First-principles data

| formula | symmetry | case | method | remark | result | experimental value |
|---|---|---|---|---|---|---|
| TiHf2CN2 | I4mm, #107 | same cell size and shape as TiNb2CN2 | DFT-r2SCAN | - | resistivity times mean free path, ρλ (along c) 14.15 10⁻¹⁶ Ω m² | - |
| Ta3Co | P4/mmm, #123 | - | DFT-PBEsol | without LO-TO splitting | highest zone-center phonon frequency 203 cm⁻¹ | - |
| CsPdBr3 | C2/m, #12 | - | DFT-r2SCAN | without LO-TO splitting | highest zone-center phonon frequency 258 cm⁻¹ | - |
| Zn4Pd2GaAl | P-6m2 | - | SevenNet-l3i5 (machine-learned potential) | - | shear modulus (Hill average) 20.76 GPa; Young's modulus (Hill average) 58.69 GPa; elastic constant C11 150.2 GPa; elastic constant C12 115.0 GPa; elastic constant C13 73.99 GPa; elastic constant C33 193.9 GPa | - |
| hexagonal Mn3Ge | P63/mmc, #194 | - | OFR2 | - | density of states within about 0.2 eV of the Fermi level 0.597 states/eV per atom; spin polarisation near the Fermi level -19.00 %; largest spin moment on one atom 3.190 μB | ordered moment = 2.2 μB (hexagonal, breathing kagome, for Mn, 10 K, polarized neutron diffraction) |
| Ti2Mo | I4/mmm, #139 | - | r2SCAN+rVV10 | - | formation energy 0.0 eV per atom | - |
| CaAu2SiSTe3 | Cm, #8 | - | DFT-HSE06 | - | mean electron effective mass 0.14 electron masses | - |
| SnPb7Si4 | P1, #1 | - | DFT-r2SCAN | - | density 7.611 g/cm³; mean distance to the nearest neighbour 2.600 Å; lattice constant a 7.451 Å; lattice constant b 7.655 Å; lattice constant c 8.310 Å; mean distance from the Pb site to its 4 nearest neighbours 3.085 Å | - |
| AlSiP | R3m | - | DFT-HSE06 | - | calculated band gap 1.8 eV | - |
| CaMg2Sb2O8 | P-3, #147 | - | DFT-PBEsol | - | calculated smallest direct gap 2.316 eV | - |
| TiSnTe4 | P3m1, #156 | +1.5% equibiaxial strain in (0001), other strain components zero | r2SCAN+rVV10 | - | density of states within about 0.2 eV of the Fermi level 0.431 states/eV per atom; energy relative to the unstrained cell 3.877 meV/atom; mean in-plane stress, positive in tension 1.383 GPa | - |
| Al2CTe | I-42d, #122 | - | ωB97X | - | calculated smallest direct gap 5.740 eV | - |
| Li2MgBrCl3 | Amm2 | - | DFT-r2SCAN | - | density 2.597 g/cm³; mean distance to the nearest neighbour 2.548 Å; lattice constant a 3.688 Å; lattice constant b 10.64 Å; lattice constant c 7.312 Å; mean distance from Br to its 4 nearest neighbours 2.685 Å | - |
| Co3Al2Ge | Cmmm, #65 | same cell size and shape as Co3Ga2Ge | DFT-r2SCAN | - | mean distance to the nearest neighbour 2.454 Å; mean distance from the Al site to its 14 nearest neighbours 2.645 Å | - |
| RbLi2Bi | Fm-3m, #225 | - | DFT-PBEsol | - | hole mass (harmonic mean over directions) 0.123 m_e; shear modulus (Hill average) 8.54 GPa; Young's modulus (Hill average) 22.70 GPa; elastic constant C11 52.60 GPa; elastic constant C12 6.97 GPa | - |
| Mg2SnTe3 | Immm, #71 | - | DFT-PBEsol | - | density 5.475 g/cm³; mean distance to the nearest neighbour 2.975 Å; lattice constant a 4.277 Å; lattice constant b 6.101 Å; lattice constant c 12.79 Å; mean distance from the Mg site to its 6 nearest neighbours 3.000 Å | - |
| SnGe | Pmma | at 2 GPa | GFN1-xTB (tight binding) | - | volume 28 Å³ per atom | - |
| Ti2TaMoC4 | P2/m, #10 | - | DFT-r2SCAN | - | volume 10 Å³ per atom | - |
| Cu2VS4 | P-42m, #111 | - | HSE06+D3(BJ) | - | volume 19 Å³ per atom | - |
| Sr2Pd3In | R-3m, #166 | same cell size and shape as Ca2Pd3In | DFT-r2SCAN | without LO-TO splitting | highest zone-center phonon frequency 239 cm⁻¹ | - |
| Mg3ZnO4 | Pm-3m, #221 | uniaxial strain ε = -4.5% along [111] | DFT-r2SCAN | - | energy relative to the unstrained cell 20.10 meV/atom; uniaxial stress, positive in tension -14.77 GPa | - |
| Ni2GeO4 | Fd-3m | at 12 GPa | HSE12s | - | largest spin moment on one atom 1.780 μB | Ni2GeO4 (spinel, Fd-3m) at ambient pressure: ordered moment = 2.2 μB (for Ni, neutron diffraction) |
| RbCsMgBrCl3 | I4mm, #107 | +3% equibiaxial strain in (001), other strain components zero | DFT-PBEsol | without LO-TO splitting | highest zone-center phonon frequency 284 cm⁻¹ | - |
| Sr2SnI6 | C2/m, #12 | - | HSE06+D3(BJ) | - | calculated band gap 3.0 eV | - |
| Al2AsSb | R3m, #160 | - | DFT-PBEsol | without LO-TO splitting | highest zone-center phonon frequency 356 cm⁻¹ | - |
| Ta2Mo3 | I4/mmm | - | DFT-r2SCAN | - | resistivity times mean free path, ρλ (along c) 9.139 10⁻¹⁶ Ω m² | - |
| FrCsTiCl6 | F-43m, #216 | - | BEEF-vdW | - | bulk modulus 10 GPa | - |
| Cu2HgGeTe3Se | Cm | - | DFT (LDA) | - | calculated band gap 0.0 eV | - |
| ScTaO4 | Cmc21, #36 | - | DFT-r2SCAN | - | density 6.348 g/cm³; mean distance to the nearest neighbour 1.951 Å; lattice constant a 3.725 Å; lattice constant b 15.63 Å; lattice constant c 5.211 Å; mean distance from the Sc site to its 9 nearest neighbours 2.490 Å | - |
| Sn3Ge5 | I-42m, #121 | - | HISS | - | calculated band gap 0.0 eV | - |
| BaYNO | P4/mmm, #123 | - | SevenNet-0 (machine-learned potential) | - | elastic constant C44 38.07 GPa; Poisson's ratio (Hill average) 0.285; longitudinal speed of sound in a polycrystal 5.109 km/s; transverse speed of sound in a polycrystal 2.803 km/s; elastic Debye temperature 351.1 K | - |
| LiZn2ScSe4 | I-42m, #121 | at 1.5 GPa | PBEsol0 | - | volume 23 Å³ per atom | - |